Computed values

According to HSE06, orthorhombic Ga3AlPAs3 in Amm2, No. 38 ((001)-plane biaxial strain: +1.5%) has a cell length a of 4.040 Å, a lattice parameter b of 8.080 Å, a lattice parameter c of 11.10 Å, a density ρ of 4.507 g/cm³, a mean nearest-neighbor separation of 2.429 Å and a minimum first-shell distance around Ga of 2.406 Å.

At the PBEsol level, SmIr2Si2 in I4/mmm shows a cell length a of 4.061 Å, a lattice parameter c of 10.09 Å, a density ρ of 11.80 g/cm³ and a mean nearest-neighbor separation of 2.541 Å. When it is measured, a = 4.067, c = 10.018 Å (low-temperature phase, ThCr2Si2 type, 300 K, powder XRD).

At the r²SCAN level, tetragonal CuSbAs2 in I-42d, No. 122 shows a cell length a of 5.768 Å, a lattice parameter c of 11.62 Å, a density ρ of 5.756 g/cm³ and a mean nearest-neighbor separation of 2.440 Å.

According to r²SCAN, 4H-zinc sulfide in P6_3mc, No. 186 (under uniaxial strain of +2.4% in the [11-20] direction) has a cell length a of 3.804 Å, a lattice parameter c of 12.41 Å, a density ρ of 4.094 g/cm³, a mean nearest-neighbor separation of 2.335 Å, a minimum first-shell distance around S of 2.335 Å and a longest S–X distance (X = first-shell neighbor) of 2.348 Å. In experiments on unstrained ZnS (4H, P63mc), a = 3.82, c = 12.48 Å. In experiments on unstrained ZnS (α (hexagonal), P63mc), the density is 4.09 g/cm³ (theoretical density).

At the r2SCAN+rVV10 level, monoclinic Ge4F4I3Br in Cm, No. 8 shows a cell length a of 8.598 Å, a lattice parameter b of 8.016 Å, a lattice parameter c of 9.598 Å, a density ρ of 4.643 g/cm³, a mean nearest-neighbor separation of 2.161 Å and a conventional-cell β of 116.6 degrees.

According to HSE06, CaMnCr4Se8 in F-43m (+0.5% uniaxial strain along [111]) has a cell length a of 10.90 Å, a density ρ of 4.796 g/cm³, a mean nearest-neighbor separation of 2.565 Å, a minimum first-shell distance around Ca of 2.707 Å, a longest Ca–X distance (X = first-shell neighbor) of 2.708 Å and an average Poisson strain of -0.162 %.

According to r²SCAN, VMoSi4 in C2/m has a cell length a of 8.402 Å, a lattice parameter b of 3.168 Å, a lattice parameter c of 6.310 Å, a density ρ of 5.531 g/cm³, a mean nearest-neighbor separation of 2.560 Å and a conventional-cell β of 112.0 degrees.

According to r²SCAN, orthorhombic LuO3 in Cmcm, No. 63 ((001)-plane biaxial strain: -2%) has a cell length a of 3.781 Å, a lattice parameter b of 12.72 Å, a lattice parameter c of 3.655 Å, a density ρ of 8.425 g/cm³, a mean nearest-neighbor separation of 1.734 Å and a minimum first-shell distance around Lu of 2.144 Å.

At the r²SCAN level, rhombohedral Sn2GeSi in R3m, No. 160 ((0001)-plane biaxial strain: -3%) shows a cell length a of 4.163 Å, a lattice parameter c of 21.30 Å, a density ρ of 5.269 g/cm³, a mean nearest-neighbor separation of 2.578 Å, a minimum first-shell distance around Si of 2.568 Å and a longest Si–X distance (X = first-shell neighbor) of 2.596 Å.

At the r2SCAN+rVV10 level, trigonal Sn2As2Te5 in P-3m1, No. 164 ((0001)-plane biaxial strain: +1%) shows a cell length a of 4.270 Å, a lattice parameter c of 17.07 Å, a density ρ of 6.317 g/cm³, a mean nearest-neighbor separation of 2.986 Å, a minimum first-shell distance around Te of 2.858 Å and a longest Te–X distance (X = first-shell neighbor) of 3.138 Å.

According to r²SCAN, tetragonal Li2InI3 in P-4m2, No. 115 (at p = 4 GPa) has a cell length a of 4.111 Å, a lattice parameter c of 10.41 Å, a density ρ of 4.807 g/cm³ and a mean nearest-neighbor separation of 2.765 Å.

According to r²SCAN, LiGaO2 in I-42d has a cell length a of 4.450 Å, a lattice parameter c of 8.656 Å, a density ρ of 4.211 g/cm³ and a mean nearest-neighbor separation of 1.881 Å. As measured, LiGaO2 (orthorhombic, point group mm2, Pna21) has a density of 4.187 g/cm³ (single crystal).

According to PBEsol, hexagonal VPdS2 in P-6m2, No. 187 has a cell length a of 3.060 Å, a lattice parameter c of 7.489 Å, a density ρ of 6.056 g/cm³ and a mean nearest-neighbor separation of 2.277 Å.

According to r²SCAN, tetragonal Mg3IrAu2 in P4/mmm, No. 123 has a cell length a of 3.135 Å, a lattice parameter c of 10.09 Å, a density ρ of 11.04 g/cm³ and a mean nearest-neighbor separation of 2.756 Å.

At the r²SCAN level, trigonal MgZn5S6 in P3m1, No. 156 shows a cell length a of 3.839 Å, a lattice parameter c of 18.87 Å, a density ρ of 3.748 g/cm³ and a mean nearest-neighbor separation of 2.340 Å.

At the r²SCAN level, LiNbO3-type magnesium titanate in R3c, No. 161 (under uniaxial strain of -0.5% in the [0001] direction) shows a cell length a of 5.073 Å, a lattice parameter c of 13.66 Å, a density ρ of 3.932 g/cm³, a mean nearest-neighbor separation of 1.895 Å, a minimum first-shell distance around Ti of 1.859 Å and a longest Ti–X distance (X = first-shell neighbor) of 1.859 Å. In the lab, MgTiO3 (LiNbO3-type, R3c) shows a = 5.077, c = 13.716 Å (quenched from 21 GPa and 1600 °C, measured at ambient pressure, powder X-ray diffraction). In the lab, unstrained MgTiO3 (geikielite, R-3) shows a density of 3.976 g/cm³ (single crystal, natural mineral, may contain a little Fe, specific gravity).